Calculated properties

TiIr2O6 (P-42_1m, tetragonal) / DFT-r2SCAN (remark: the magnetic order is undecided) / maximum local magnetic moment: 0.22 μ_B / magnetization: 0.09 T / absolute value of the spin polarization at EF: 5 % / energy advantage of parallel spin alignment over the best alternative arrangement: -1 meV per magnetic atom
SrZnO2 (strontium zincate) (Pnma, orthorhombic) / r2SCAN+U / cell volume per atom: 13.8 Å^3/atom [expt.: volume 13.90 Å³/atom (diffraction)]
BiAlSe2F4 (P1, triclinic) / r2SCAN+rVV10 / formation enthalpy: -2.44 eV atom⁻¹
V2Pd5Cu (P4/mmm, tetragonal) / DFT-r2SCAN / cell volume per atom: 14.2 Å^3/atom